Relaxed structures from a DFT study of Pb on Si's site in HfSiO4 (I41/amd)

They can include metastable forms and reference structures, such as a clean host or a free molecule. Learned potentials proposed many of the starting structures, and made any amorphous part.

A periodic cell (Hf16O64PbSi15, charge +2), relaxed in DD-RSH-CAM with forces of up to 0.39 eV/Å left:
96
Lattice="6.5812 -6.5812 5.9708 6.5812 6.5812 5.9708 -6.5812 -6.5812 5.9708" pbc="T T T"
O -1.236 -1.745 2.707
O 1.173 -1.591 2.675
O 1.444 1.382 3.659
Si -0.023 -1.656 3.768
Hf 3.489 1.584 3.882
O 3.263 -2.87 4.124
O 3.324 -0.472 4.169
O 0.006 -2.88 4.821
O -0.033 -0.49 4.89
Hf 0.01 -4.933 5.222
Si 3.255 -1.679 5.221
O 4.443 -4.983 5.549
O -2.202 -4.926 5.624
O 2.058 -4.932 5.625
O 4.606 1.634 5.703
O 2.18 1.627 5.784
O -4.768 -5.009 6.01
O 2.067 -1.681 6.322
O 4.463 -1.602 6.271
Hf 6.516 -1.457 6.566
Si 3.282 -4.96 6.679
Si -3.328 -5.001 6.76
O 6.247 -3.492 6.784
Hf -0.006 -1.66 6.754
Si 3.404 1.632 6.788
Hf 6.529 4.943 6.809
O -0.008 -6.116 7.104
O -0.002 -3.723 7.125
O 6.652 0.517 7.122
O 6.616 2.905 7.152
O 3.209 -6.17 7.744
O 6.058 -6.014 7.656
O -3.192 -6.169 7.843
O -3.453 -3.775 7.843
O 3.346 -3.761 7.765
O 3.374 0.429 7.85
O 3.385 2.841 7.842
Hf -3.299 -8.247 8.198
Hf 3.276 -8.238 8.204
Si 0.055 -4.921 8.191
Pb 7.303 -4.253 8.154
Hf 3.274 -1.661 8.217
Si 6.608 1.694 8.218
O -1.213 -8.154 8.553
O 1.197 -8.137 8.557
O 7.742 -1.852 8.583
O 5.349 -1.556 8.586
O -1.205 -1.594 8.672
O 1.189 -1.59 8.678
O 5.477 -5.406 8.881
O -1.117 -4.875 9.293
O 1.267 -4.91 9.256
O 5.41 1.641 9.301
O 7.802 1.649 9.286
Si -0.009 -8.117 9.613
Hf 3.318 -4.989 9.61
Si 6.522 -1.686 9.669
Hf 3.346 1.631 9.669
Hf 9.855 1.636 9.657
Si -0.006 -1.555 9.77
O 3.292 -7.057 10.102
O 3.298 -2.862 10.087
O 9.919 -2.881 10.126
O 9.813 -0.469 10.087
O 3.207 -9.475 10.152
O 3.236 -0.429 10.157
O 6.51 -3.042 10.548
O -0.009 -9.341 10.621
O -0.007 -6.922 10.708
O 0.006 -2.782 10.82
O 6.6 -0.519 10.771
O -0.038 -0.364 10.899
Hf -0.115 -11.384 11.066
Si 3.265 -8.251 11.199
Hf 0.108 -4.836 11.187
Si 3.261 -1.668 11.192
Si 9.859 -1.668 11.186
Hf 6.704 -5.03 11.307
O 4.572 -4.973 11.498
O 2.156 -4.932 11.565
O 4.497 -1.685 12.23
O 8.638 -1.719 12.233
O 4.467 -8.288 12.297
O 2.053 -8.202 12.265
O 2.068 -1.636 12.3
O 11.053 -1.635 12.286
Si 3.378 -4.945 12.62
Hf 6.569 -1.62 12.675
O 6.631 -6.132 13.146
O 6.632 -3.716 13.083
O 3.336 -6.145 13.715
O 3.345 -3.75 13.711
Hf 3.32 -8.201 14.182
Si 6.635 -4.898 14.179
O 5.39 -4.896 15.203
O 7.811 -4.902 15.292

A periodic cell (Hf16O64PbSi15, charge +1, net moment 1 μB), relaxed in DD-RSH-CAM with forces of up to 0.21 eV/Å left:
96
Lattice="6.5812 -6.5812 5.9708 6.5812 6.5812 5.9708 -6.5812 -6.5812 5.9708" pbc="T T T"
O 0.769 0.21 1.373
O -1.178 -1.623 2.64
O 1.235 -1.762 2.707
Si 0.009 -1.65 3.738
Hf 3.267 1.652 3.786
O 3.326 -2.846 4.166
O 3.305 -0.439 4.157
O -0.04 -2.843 4.827
O 0.015 -0.452 4.812
Si 3.306 -1.638 5.232
Hf -0.023 -4.891 5.272
O -2.15 -4.913 5.645
O 4.513 -4.876 5.603
O -4.604 -4.904 5.667
O 2.087 -4.907 5.653
O 2.108 1.641 5.716
O 4.521 1.658 5.664
O 2.106 -1.647 6.309
O 4.526 -1.615 6.303
Si -3.353 -4.929 6.725
Si 3.309 -4.917 6.709
Hf -0.003 -1.634 6.692
Hf 6.584 -1.398 6.667
Si 3.323 1.657 6.749
Hf 6.582 4.852 6.708
O 6.141 -6.094 6.957
O -0.018 -3.716 7.134
O 6.577 0.52 7.144
O 6.565 2.871 7.133
O -0.014 -6.123 7.151
O -3.294 -6.138 7.792
O 3.318 -6.127 7.774
O -3.393 -3.713 7.787
O 3.384 -3.709 7.778
O 3.335 0.451 7.826
O 3.326 2.863 7.823
Pb 6.569 -4.035 8.079
Hf -3.285 -8.228 8.221
Hf 3.3 -8.207 8.213
Si -0.007 -4.914 8.216
Hf 3.269 -1.63 8.22
Si 6.568 1.708 8.243
O -1.197 -8.243 8.641
O 1.21 -8.235 8.643
O 1.206 -1.656 8.604
O -1.203 -1.633 8.618
O 5.394 -1.6 8.625
O 7.769 -1.59 8.625
O -1.206 -4.895 9.29
O 1.204 -4.899 9.277
O 5.366 1.678 9.305
O 7.766 1.685 9.308
O 5.315 -4.889 9.451
O 7.843 -4.862 9.465
Si 0.005 -8.229 9.708
Si 0.008 -1.643 9.674
Si 6.582 -1.535 9.732
Hf 3.303 1.665 9.705
Hf 9.823 1.669 9.699
Hf 3.311 -4.929 9.752
O 3.279 -9.425 10.134
O 3.28 -7.02 10.121
O 3.297 -2.827 10.107
O 9.876 -2.822 10.114
O 3.267 -0.422 10.143
O 9.881 -0.417 10.138
O 6.581 -2.778 10.748
O 0.038 -0.426 10.725
O -0.006 -9.413 10.833
O 0.001 -6.987 10.757
O -0.001 -2.829 10.769
O 6.577 -0.36 10.802
Hf -0.044 -11.527 10.929
Hf -0.002 -4.88 11.149
Si 3.278 -8.217 11.202
Hf 6.582 -4.942 11.17
Si 3.295 -1.645 11.203
Si 9.871 -1.634 11.202
O 2.056 -4.921 11.63
O 4.471 -4.948 11.68
O 2.053 -8.204 12.264
O 4.471 -8.213 12.288
O 2.095 -1.713 12.272
O 11.08 -1.674 12.266
O 4.504 -1.631 12.275
O 8.667 -1.624 12.279
Si 3.256 -4.932 12.714
Hf 6.582 -1.623 12.696
O 6.585 -6.15 13.077
O 6.578 -3.702 13.054
O 3.225 -6.137 13.791
O 3.265 -3.732 13.793
Si 6.58 -4.917 14.085
Hf 3.311 -8.212 14.193
O 5.371 -4.922 15.17
O 7.773 -4.904 15.183

A periodic cell (Hf16O64PbSi15), relaxed in DD-RSH-CAM with forces of up to 0.15 eV/Å left:
96
Lattice="6.5812 -6.5812 5.9708 6.5812 6.5812 5.9708 -6.5812 -6.5812 5.9708" pbc="T T T"
O -1.197 -1.584 2.639
O 1.199 -1.589 2.64
Si 0.001 -1.634 3.721
Hf 3.339 1.646 3.801
O 3.288 -2.844 4.146
O 3.317 -0.436 4.151
O 0 -2.85 4.781
O 0 -0.433 4.803
Hf -0.001 -4.941 5.219
Si 3.296 -1.642 5.22
O -4.485 -4.932 5.609
O 4.489 -4.934 5.612
O -2.082 -4.946 5.659
O 2.084 -4.946 5.659
O 4.525 1.639 5.667
O 2.111 1.642 5.782
O 2.091 -1.64 6.287
O 4.5 -1.633 6.29
Hf 6.583 4.84 6.623
Si -3.305 -4.936 6.715
Si 3.306 -4.936 6.715
Hf 0 -1.666 6.686
Hf 6.583 -1.638 6.652
O 6.589 -6.305 6.752
O 6.583 -3.652 6.834
Si 3.342 1.64 6.778
O 0 -6.138 7.109
O 0 -3.743 7.105
O 6.581 0.424 7.147
O 6.581 2.821 7.147
O -3.37 -6.136 7.795
O 3.373 -6.135 7.796
O -3.325 -3.737 7.793
O 3.327 -3.737 7.793
O 3.358 0.429 7.837
O 3.363 2.854 7.836
Hf -3.3 -8.222 8.204
Hf 3.301 -8.222 8.207
Pb 6.575 -5.057 8.21
Si -0.001 -4.939 8.187
Hf 3.3 -1.66 8.206
Si 6.582 1.619 8.224
O -1.212 -8.17 8.581
O 1.213 -8.17 8.581
O -1.212 -1.729 8.565
O 1.212 -1.729 8.565
O 5.381 -1.708 8.622
O 7.783 -1.706 8.622
O -1.199 -4.947 9.265
O 1.197 -4.947 9.264
O 5.384 1.636 9.303
O 7.78 1.636 9.304
Si 0.001 -8.187 9.64
O 5.252 -4.876 9.618
O 7.905 -4.879 9.612
Si 0 -1.707 9.624
Si 6.582 -1.665 9.699
Hf 3.312 1.641 9.723
Hf 9.852 1.641 9.721
Hf 3.235 -4.935 9.777
O 3.296 -9.425 10.116
O 3.265 -7.016 10.123
O 3.262 -2.858 10.125
O 9.9 -2.858 10.125
O 3.287 -0.451 10.119
O 9.878 -0.452 10.12
O 0 -9.414 10.647
O 0 -0.468 10.602
O 0 -7.006 10.747
O 0 -2.893 10.739
O 6.583 -2.831 10.822
O 6.582 -0.437 10.752
Hf 0.003 -11.518 11.055
Si 3.286 -8.223 11.19
Hf 0 -4.965 11.191
Si 3.284 -1.654 11.191
Si 9.88 -1.653 11.192
Hf 6.582 -4.919 11.328
O 2.055 -4.942 11.639
O 4.472 -4.94 11.757
O 2.082 -8.214 12.259
O 4.491 -8.22 12.257
O 2.078 -1.686 12.255
O 11.086 -1.685 12.256
O 4.484 -1.642 12.268
O 8.68 -1.64 12.269
Hf 6.581 -1.624 12.664
Si 3.24 -4.941 12.751
O 6.582 -6.162 13.133
O 6.582 -3.715 13.136
O 3.223 -6.153 13.809
O 3.219 -3.727 13.808
Hf 3.281 -8.242 14.174
Si 6.582 -4.941 14.177
O 5.358 -4.931 15.218
O 7.806 -4.931 15.218

A periodic cell (Hf16O64PbSi15, charge -1, net moment 1 μB), relaxed in DD-RSH-CAM with forces of up to 0.13 eV/Å left:
96
Lattice="6.5812 -6.5812 5.9708 6.5812 6.5812 5.9708 -6.5812 -6.5812 5.9708" pbc="T T T"
O -1.188 -1.618 2.652
O 1.222 -1.604 2.69
Si -0.001 -1.647 3.741
O 1.417 1.192 3.782
Hf 3.373 1.611 3.864
O 3.406 -0.476 4.145
O 3.306 -2.872 4.171
O 0.003 -2.888 4.785
O -0.089 -0.524 4.898
Hf -0.001 -4.952 5.226
Si 3.297 -1.654 5.225
O 4.428 -5.039 5.553
O -4.508 -4.892 5.656
O -2.092 -4.935 5.659
O 2.061 -4.948 5.666
O 4.55 1.64 5.694
O 2.132 1.715 5.84
O 2.079 -1.645 6.279
O 4.474 -1.546 6.306
Hf 6.562 -1.578 6.588
Si 3.304 -4.952 6.709
Si -3.3 -4.947 6.733
O 6.145 -3.533 6.67
Hf -0.006 -1.684 6.713
Hf 6.589 4.998 6.677
Si 3.37 1.66 6.809
O 6.556 -6.177 6.896
O 0.003 -6.146 7.115
O 0.001 -3.752 7.122
O 6.587 0.468 7.137
O 6.6 2.871 7.155
O -3.29 -6.165 7.781
O 3.333 -6.139 7.799
O -3.326 -3.761 7.834
O 3.347 -3.729 7.76
O 3.354 0.444 7.861
O 3.401 2.869 7.866
Hf -3.284 -8.223 8.215
Hf 3.324 -8.207 8.21
Si 0.034 -4.952 8.204
Pb 6.933 -4.6 8.212
Hf 3.307 -1.653 8.208
Si 6.58 1.665 8.217
O -1.187 -8.178 8.56
O 1.238 -8.131 8.556
O -1.209 -1.708 8.604
O 1.215 -1.7 8.591
O 5.367 -1.66 8.64
O 7.772 -1.696 8.587
O -1.162 -4.945 9.285
O 1.24 -4.933 9.267
O 5.386 1.634 9.307
O 7.78 1.632 9.3
O 5.355 -4.976 9.526
Si 0.03 -8.163 9.612
Hf 3.367 -4.943 9.743
Si 0.009 -1.686 9.658
Si 6.585 -1.67 9.687
Hf 3.297 1.647 9.737
Hf 9.849 1.623 9.712
O 3.297 -9.426 10.125
O 3.293 -7.026 10.139
O 3.284 -2.855 10.117
O 9.879 -2.876 10.134
O 9.845 -0.478 10.097
O 3.277 -0.444 10.143
O 0.083 -9.402 10.58
O 0.01 -6.983 10.728
O 0.003 -0.459 10.667
O 0.015 -2.864 10.761
O 6.64 -2.877 10.765
O 6.596 -0.462 10.761
Hf -0.057 -11.52 11.105
Si 3.289 -8.234 11.201
Hf 0.047 -4.904 11.196
Si 3.291 -1.659 11.197
Si 9.88 -1.662 11.191
Hf 6.594 -5.009 11.287
O 2.088 -4.936 11.632
O 4.492 -4.948 11.726
O 4.508 -1.674 12.25
O 4.472 -8.268 12.296
O 2.075 -8.234 12.259
O 2.096 -1.668 12.277
O 8.687 -1.654 12.266
O 11.088 -1.659 12.253
Si 3.265 -4.942 12.735
Hf 6.599 -1.652 12.656
O 6.587 -6.168 13.141
O 6.586 -3.724 13.128
O 3.242 -6.16 13.789
O 3.25 -3.736 13.802
Hf 3.286 -8.248 14.183
Si 6.594 -4.938 14.181
O 5.364 -4.946 15.22
O 7.807 -4.947 15.234

A periodic cell (Hf16O64PbSi15, charge -2), relaxed in DD-RSH-CAM with forces of up to 0.22 eV/Å left:
96
Lattice="6.5812 -6.5812 5.9708 6.5812 6.5812 5.9708 -6.5812 -6.5812 5.9708" pbc="T T T"
O 0.015 -0.024 0.113
O -1.205 -1.713 2.685
O 1.205 -1.707 2.685
Si 0 -1.669 3.756
Hf 3.257 1.669 3.833
O 3.279 -2.836 4.163
O 3.314 -0.436 4.156
O 0.001 -2.875 4.817
O -0.003 -0.453 4.805
Hf 0.002 -4.969 5.244
Si 3.305 -1.634 5.23
O -4.47 -4.901 5.601
O 4.475 -4.908 5.604
O -2.081 -4.963 5.678
O 2.084 -4.964 5.678
O 4.537 1.63 5.684
O 2.131 1.615 5.806
O 2.094 -1.627 6.278
O 4.499 -1.64 6.31
Si -3.316 -4.933 6.727
Si 3.318 -4.933 6.728
Hf 6.581 -1.794 6.717
Hf 0.001 -1.675 6.681
Si 3.359 1.631 6.797
Hf 6.583 4.777 6.761
O 6.583 -3.781 6.923
O 0.001 -3.768 7.087
O 6.582 2.706 7.115
O 0.001 -6.155 7.158
O 6.581 0.331 7.173
O -3.39 -6.14 7.802
O 3.39 -6.138 7.806
O -3.304 -3.728 7.79
O 3.305 -3.726 7.788
O 3.403 2.852 7.839
O 3.352 0.423 7.863
Hf -3.288 -8.233 8.221
Hf 3.289 -8.231 8.219
Pb 6.571 -5.529 8.193
Si 0 -4.923 8.21
Hf 3.292 -1.676 8.219
Si 6.582 1.533 8.228
O -1.224 -1.826 8.515
O 1.223 -1.821 8.516
O -1.209 -8.18 8.611
O 1.21 -8.18 8.612
O 5.37 -1.713 8.668
O 7.793 -1.713 8.666
O -1.196 -4.893 9.289
O 1.195 -4.892 9.29
O 5.385 1.611 9.313
O 7.778 1.61 9.314
Si -0.001 -1.552 9.537
O 5.248 -4.684 9.63
O 7.911 -4.699 9.624
Si 0 -8.157 9.675
Si 6.582 -1.676 9.726
Hf 3.288 1.658 9.731
Hf 9.876 1.657 9.734
Hf 3.322 -4.91 9.806
O 3.303 -9.416 10.132
O 3.27 -7.018 10.127
O 3.231 -2.835 10.151
O 9.929 -2.837 10.153
O 3.233 -0.443 10.153
O 9.93 -0.444 10.151
O 0.001 -9.339 10.731
O 0 -6.954 10.739
O 0 -2.597 10.778
O 6.582 -0.436 10.771
O 6.586 -2.79 10.886
Hf 0.002 -11.469 11.035
Si 3.277 -8.216 11.201
Hf 0 -4.962 11.172
Si 3.268 -1.646 11.226
Si 9.896 -1.645 11.225
Hf 6.581 -4.867 11.282
O 2.045 -4.951 11.656
O 4.45 -4.968 11.78
O 4.487 -8.211 12.25
O 2.083 -8.222 12.28
O 2.108 -1.726 12.331
O 11.059 -1.718 12.329
O 4.491 -1.627 12.283
O 8.675 -1.626 12.284
Hf 6.583 -1.674 12.705
Si 3.221 -4.952 12.769
O 6.581 -6.171 13.098
O 6.582 -3.763 13.126
O 3.229 -6.159 13.834
O 3.178 -3.73 13.812
Hf 3.29 -8.258 14.191
Si 6.58 -5.02 14.236
O 5.302 -4.66 15.178
O 7.86 -4.665 15.178
O 6.574 -6.574 15.697

A periodic cell (Hf16O64PbSi15, charge +1, net moment 1 μB), relaxed in DD-RSH-CAM:
96
Lattice="6.5812 -6.5812 5.9708 6.5812 6.5812 5.9708 -6.5812 -6.5812 5.9708" pbc="T T T"
O 1.229 -1.669 2.639
O -1.166 -1.493 2.619
Si 0.033 -1.614 3.708
Hf 3.368 1.64 3.751
O 3.291 -0.433 4.14
O 3.317 -2.854 4.169
O 0.043 -0.346 4.717
O -0.019 -2.805 4.793
Hf -0.011 -4.936 5.211
Si 3.299 -1.637 5.222
O -4.451 -4.904 5.575
O 4.495 1.633 5.643
O 2.088 -4.96 5.658
O 4.529 -4.958 5.678
O -2.071 -4.925 5.66
O 2.087 1.648 5.678
O 2.083 -1.626 6.278
O 4.499 -1.626 6.299
Hf 6.619 4.81 6.603
Si -3.303 -4.937 6.712
Si 3.289 -4.912 6.716
Hf 0.005 -1.664 6.701
Hf 6.589 -1.697 6.681
Si 3.293 1.644 6.733
O 6.828 -6.316 6.784
O 6.59 -3.724 6.922
O 0 -6.135 7.107
O 0.006 -3.738 7.11
O 6.561 2.803 7.144
O 6.57 0.404 7.152
O -3.316 -6.144 7.784
O 3.495 -6.096 7.822
O -3.329 -3.752 7.812
O 3.299 -3.72 7.793
O 3.311 0.444 7.805
O 3.327 2.859 7.795
Pb 5.986 -5.25 8.1
Hf -3.282 -8.231 8.205
Hf 3.308 -8.233 8.204
Si -0.014 -4.94 8.182
Hf 3.301 -1.64 8.204
Si 6.582 1.603 8.224
O -1.192 -8.185 8.594
O 1.228 -8.165 8.596
O -1.21 -1.736 8.578
O 1.208 -1.71 8.566
O 5.38 -1.724 8.641
O 7.789 -1.692 8.616
O -1.208 -4.95 9.266
O 1.178 -4.968 9.264
O 5.382 1.64 9.3
O 7.777 1.64 9.309
O 7.766 -4.985 9.4
Si 0.004 -1.713 9.634
Si 0.015 -8.198 9.659
O 5.182 -4.672 9.701
Si 6.596 -1.668 9.7
Hf 3.319 1.65 9.705
Hf 9.863 1.635 9.73
Hf 3.146 -4.907 9.845
O 3.335 -9.404 10.089
O 3.271 -6.997 10.131
O 9.862 -2.873 10.13
O 3.224 -2.84 10.13
O 9.896 -0.459 10.121
O 3.31 -0.436 10.115
O 0.005 -0.488 10.637
O 0.029 -9.424 10.679
O 0.016 -2.915 10.732
O 0.001 -7.02 10.764
O 6.672 -2.843 10.815
O 6.582 -0.443 10.759
Hf 0.065 -11.509 11.076
Si 3.301 -8.216 11.187
Hf -0.037 -4.99 11.216
Si 9.891 -1.656 11.194
Si 3.305 -1.637 11.19
Hf 6.545 -4.892 11.348
O 2.032 -4.935 11.672
O 4.453 -4.95 11.783
O 2.096 -8.238 12.257
O 4.505 -8.199 12.257
O 2.11 -1.687 12.262
O 4.515 -1.662 12.255
O 11.107 -1.684 12.253
O 8.705 -1.605 12.29
Hf 6.598 -1.618 12.673
Si 3.224 -4.945 12.779
O 6.575 -6.153 13.124
O 6.584 -3.717 13.146
O 3.209 -6.157 13.826
O 3.229 -3.736 13.831
Hf 3.281 -8.241 14.176
Si 6.574 -4.945 14.189
O 5.367 -4.943 15.246
O 7.808 -4.935 15.218

A periodic cell (Hf16O64PbSi15, charge +4, net moment 2 μB), relaxed in HSE06 with forces of up to 0.28 eV/Å left:
96
Lattice="6.5812 -6.5812 5.9708 6.5812 6.5812 5.9708 -6.5812 -6.5812 5.9708" pbc="T T T"
O -1.221 -1.671 2.641
O 1.171 -1.566 2.615
Si -0.013 -1.634 3.737
Hf 3.442 1.528 3.886
O 3.254 -2.901 4.119
O 3.278 -0.494 4.163
O 0.01 -2.858 4.791
O -0.052 -0.421 4.82
Hf 0.021 -4.924 5.212
Si 3.221 -1.71 5.215
O -2.152 -4.958 5.579
O 4.493 -5.022 5.611
O 2.068 -4.929 5.627
O 2.17 1.62 5.733
O 4.588 1.597 5.688
O -4.747 -4.99 6.063
O 2.038 -1.693 6.319
O 4.438 -1.643 6.27
Hf 6.446 -1.505 6.541
Si -3.247 -5.056 6.727
Si 3.275 -4.962 6.697
Hf -0.008 -1.644 6.729
Hf 6.575 4.77 6.736
Si 3.383 1.621 6.774
O 6.219 -3.615 6.891
O -0.028 -6.12 7.102
O -0.046 -3.702 7.118
O 6.65 0.438 7.105
O 6.619 2.818 7.122
O 3.242 -6.167 7.789
O 3.332 -3.768 7.804
O -3.293 -3.747 7.782
O 3.355 0.412 7.832
O 3.38 2.84 7.821
O -3.162 -6.183 7.852
O 5.782 -5.908 8.034
Pb 7.755 -3.855 8.061
Hf -3.291 -8.264 8.187
Hf 3.264 -8.249 8.198
Si -0.023 -4.914 8.177
Hf 3.262 -1.668 8.22
Si 6.627 1.612 8.21
O -1.223 -8.188 8.556
O 1.206 -8.154 8.563
O 7.787 -1.776 8.633
O 5.355 -1.573 8.572
O -1.179 -1.565 8.675
O 1.211 -1.586 8.672
O 5.416 -5.243 8.944
O -1.183 -4.89 9.299
O 1.186 -4.913 9.267
O 5.416 1.622 9.277
O 7.826 1.616 9.277
O 7.925 -5.167 9.495
Si -0.013 -8.151 9.609
Hf 3.368 1.626 9.645
Hf 3.135 -4.953 9.684
Si 6.497 -1.648 9.697
Hf 9.867 1.63 9.672
Si 0.027 -1.554 9.775
O 3.235 -9.481 10.135
O 3.267 -7.037 10.122
O 3.286 -2.871 10.092
O 9.88 -2.897 10.094
O 9.858 -0.458 10.09
O 3.241 -0.419 10.149
O 6.519 -2.988 10.609
O -0.013 -9.363 10.659
O -0.034 -6.952 10.709
O 0.014 -2.828 10.792
O 6.594 -0.467 10.774
O -0.002 -0.383 10.94
Hf -0.084 -11.392 11.057
Si 3.255 -8.261 11.203
Hf 0.055 -4.897 11.174
Si 3.275 -1.662 11.186
Si 9.868 -1.682 11.178
Hf 6.716 -4.973 11.322
O 4.558 -4.946 11.479
O 2.114 -4.932 11.586
O 4.509 -1.677 12.229
O 8.648 -1.704 12.241
O 2.034 -8.301 12.293
O 4.482 -8.237 12.286
O 2.071 -1.662 12.285
O 11.084 -1.65 12.266
Si 3.38 -4.925 12.617
Hf 6.572 -1.615 12.667
O 6.638 -6.134 13.132
O 6.648 -3.71 13.094
O 3.346 -6.136 13.71
O 3.348 -3.738 13.716
Hf 3.416 -8.12 14.186
Si 6.643 -4.907 14.186
O 5.391 -4.913 15.218
O 7.827 -4.911 15.305

A periodic cell (Hf16O64PbSi15, charge -1, net moment 1 μB), relaxed in HSE06 with forces of up to 0.24 eV/Å left:
96
Lattice="6.5812 -6.5812 5.9708 6.5812 6.5812 5.9708 -6.5812 -6.5812 5.9708" pbc="T T T"
O 0.493 0.243 0.713
O -1.191 -1.593 2.608
O 1.223 -1.638 2.668
Si 0 -1.624 3.718
Hf 3.202 1.649 3.76
O 3.297 -0.432 4.141
O 3.308 -2.857 4.173
O -0.016 -2.835 4.794
O -0.067 -0.402 4.788
Hf -0.001 -4.92 5.229
Si 3.29 -1.631 5.227
O -4.432 -4.811 5.548
O 4.52 -4.989 5.662
O -2.056 -4.923 5.666
O 2.086 -4.938 5.655
O 4.494 1.644 5.654
O 2.077 1.655 5.745
O 2.063 -1.611 6.278
O 4.491 -1.623 6.311
Hf 6.606 4.867 6.595
Si -3.306 -4.919 6.709
Si 3.297 -4.921 6.732
Hf 6.572 -1.721 6.683
Hf -0.021 -1.634 6.687
Si 3.312 1.652 6.758
O 6.595 -3.71 6.915
O 0.001 -6.125 7.122
O -0.002 -3.716 7.115
O 6.575 2.825 7.133
O 6.562 0.407 7.153
O -3.346 -6.153 7.757
O 3.33 -6.111 7.841
O -3.338 -3.728 7.804
O 3.284 -3.697 7.782
O 3.328 0.441 7.831
O 3.338 2.879 7.811
Hf -3.3 -8.221 8.206
Hf 3.296 -8.203 8.215
Pb 6.181 -5.32 8.212
Si -0.039 -4.918 8.206
Hf 3.278 -1.643 8.214
Si 6.584 1.62 8.216
O -1.22 -8.175 8.593
O 1.22 -8.167 8.61
O -1.245 -1.743 8.561
O 1.19 -1.685 8.564
O 7.774 -1.677 8.617
O 5.35 -1.685 8.663
O -1.254 -4.939 9.268
O 1.167 -4.925 9.287
O 5.378 1.66 9.301
O 7.786 1.657 9.308
O 7.793 -4.907 9.509
Si -0.032 -1.705 9.621
Si -0.008 -8.19 9.664
O 5.163 -4.424 9.738
Si 6.583 -1.646 9.712
Hf 9.871 1.641 9.734
Hf 3.315 1.672 9.711
Hf 3.206 -4.898 9.827
O 3.325 -9.396 10.091
O 3.292 -6.986 10.131
O 9.866 -2.855 10.14
O 3.159 -2.815 10.109
O 3.271 -0.407 10.145
O 9.865 -0.44 10.12
O -0.091 -0.457 10.593
O -0.005 -9.426 10.675
O -0.008 -2.893 10.736
O -0.016 -7.006 10.767
O 6.579 -0.397 10.756
O 6.694 -2.77 10.876
Hf 0.062 -11.515 11.109
Si 3.284 -8.208 11.191
Hf -0.051 -4.973 11.191
Si 3.284 -1.637 11.196
Si 9.877 -1.637 11.201
Hf 6.566 -4.861 11.282
O 2.027 -4.929 11.659
O 4.46 -5.013 11.797
O 4.515 -1.65 12.245
O 2.066 -8.216 12.252
O 4.482 -8.218 12.27
O 2.106 -1.761 12.283
O 8.689 -1.596 12.302
O 11.097 -1.63 12.263
Hf 6.591 -1.604 12.688
Si 3.216 -4.953 12.774
O 6.576 -6.156 13.128
O 6.576 -3.692 13.143
O 3.179 -6.167 13.834
O 3.236 -3.73 13.828
Hf 3.258 -8.246 14.179
Si 6.569 -4.933 14.181
O 5.347 -4.925 15.235
O 7.81 -4.924 15.217

A periodic cell (Hf16O64PbSi15, charge +4), relaxed in DD-RSH-CAM with forces of up to 0.29 eV/Å left:
96
Lattice="6.5812 -6.5812 5.9708 6.5812 6.5812 5.9708 -6.5812 -6.5812 5.9708" pbc="T T T"
O -1.207 -1.643 2.638
O 1.169 -1.58 2.613
Si -0.005 -1.633 3.735
Hf 3.446 1.526 3.896
O 3.258 -2.894 4.122
O 3.281 -0.498 4.166
O 0.006 -2.851 4.787
O -0.039 -0.426 4.817
Hf 0.023 -4.923 5.21
Si 3.224 -1.708 5.215
O -2.168 -4.96 5.581
O 4.488 -5.016 5.616
O 2.074 -4.927 5.626
O 2.178 1.617 5.746
O 4.583 1.596 5.694
O -4.747 -4.993 6.07
O 2.045 -1.693 6.314
O 4.435 -1.644 6.266
Hf 6.444 -1.507 6.534
Si -3.255 -5.057 6.729
Si 3.274 -4.96 6.698
Hf -0.003 -1.647 6.726
Hf 6.58 4.756 6.726
Si 3.386 1.621 6.78
O 6.245 -3.614 6.875
O -0.027 -6.111 7.098
O -0.045 -3.709 7.116
O 6.643 0.44 7.11
O 6.613 2.809 7.126
O -3.174 -6.179 7.849
O 3.235 -6.158 7.789
O -3.308 -3.756 7.78
O 3.325 -3.773 7.803
O 3.361 0.418 7.835
O 3.388 2.836 7.822
O 5.755 -5.879 8.069
Pb 7.757 -3.862 8.061
Hf -3.289 -8.266 8.184
Hf 3.263 -8.245 8.197
Si -0.027 -4.914 8.174
Hf 3.263 -1.668 8.221
Si 6.626 1.607 8.211
O -1.215 -8.183 8.551
O 1.199 -8.153 8.559
O 7.779 -1.798 8.636
O 5.361 -1.585 8.577
O -1.173 -1.569 8.672
O 1.206 -1.594 8.67
O 5.401 -5.23 8.976
O -1.181 -4.897 9.293
O 1.174 -4.914 9.264
O 5.425 1.62 9.279
O 7.82 1.613 9.274
O 7.935 -5.134 9.517
Si -0.013 -8.15 9.603
Hf 3.373 1.628 9.64
Hf 3.123 -4.954 9.688
Si 6.499 -1.656 9.697
Hf 9.866 1.635 9.673
Si 0.027 -1.559 9.768
O 3.244 -9.472 10.134
O 3.262 -7.042 10.122
O 3.28 -2.864 10.093
O 9.891 -2.89 10.097
O 9.862 -0.462 10.091
O 3.246 -0.428 10.147
O -0.02 -9.357 10.646
O 6.518 -2.981 10.616
O -0.033 -6.959 10.703
O 0.015 -2.826 10.787
O 6.596 -0.478 10.771
O -0.001 -0.394 10.927
Hf -0.086 -11.391 11.045
Si 3.256 -8.259 11.202
Hf 0.048 -4.902 11.174
Si 3.276 -1.663 11.185
Si 9.874 -1.682 11.176
Hf 6.718 -4.969 11.331
O 4.548 -4.947 11.487
O 2.115 -4.933 11.589
O 4.502 -1.674 12.228
O 8.659 -1.7 12.238
O 2.043 -8.295 12.288
O 4.477 -8.235 12.284
O 2.078 -1.667 12.28
O 11.08 -1.654 12.266
Si 3.376 -4.926 12.619
Hf 6.574 -1.613 12.666
O 6.64 -6.129 13.133
O 6.649 -3.716 13.097
O 3.345 -6.13 13.711
O 3.342 -3.746 13.716
Hf 3.421 -8.118 14.186
Si 6.643 -4.908 14.184
O 5.399 -4.911 15.213
O 7.821 -4.908 15.299
